Simulation summary

| Formula | Symmetry | Case | experiment | Theory | Remark | Calculated band gap [eV] |
|---|---|---|---|---|---|---|
| InAlSb2 | R3m | (11-20) surface, 6.8 Å film | - | PBE+D3 | - | 0.18 |
| orthorhombic ZrGeTe4(110) surface | Cmc2_1 | film 7.7 angstroms in thickness | bulk ZrGeTe4 (Cmc21): band gap = 0.5 eV (photoresponse onset) | LDA | - | 0.55 |
| trigonal La2Pd4CdPb(10-10) surface | P-3m1 | film 12.1 angstroms in thickness | - | GGA-PBE | - | 0.00 |
| monoclinic SrPbBr2I2 | C2/m | two-dimensional structure, layer count 1 | - | HSE06@PBE | - | 3.57 |
| monoclinic In3Al3P4As2 | Cm | - | - | GGA-PBE | - | 1.43 |
| ordered Sb2Se1.5S1.5 | - | two-dimensional structure | - | GGA-PBE | doubtful: a label or description may not fit the structure that was computed | 0.85 |
| 1T-hafnium disulfide | P-3m1 | two-dimensional structure, 3L | bulk HfS2 (1T layered, P-3m1): band gap = 2.0 eV | HSE06@PBE | - | 2.00 |
| tetragonal PdAuPb4 | I422 | - | - | GGA-PBE | - | 0.00 |
| cubic GeO2 (germanium dioxide) | Pa-3 | - | GeO2 (rutile, P42/mnm): band gap = 4.68 eV (10 K, optical absorption) | r²SCAN | - | 1.30 |
| NiSi (nickel monosilicide) | - | film with its surfaces parallel to the (100) planes, ca. 8 Å thick, outermost silicon exchanged for germanium | - | LDA | - | 0.00 |
| monoclinic ordered Mg0.25Cd0.25Zn0.5O(010) surface | Cm | film 5.0 angstroms in thickness | - | HSE06@PBE | - | 3.12 |
| monoclinic HfTaSe4 | P2/m | two-dimensional structure, layer count 1 | - | LDA | - | 0.00 |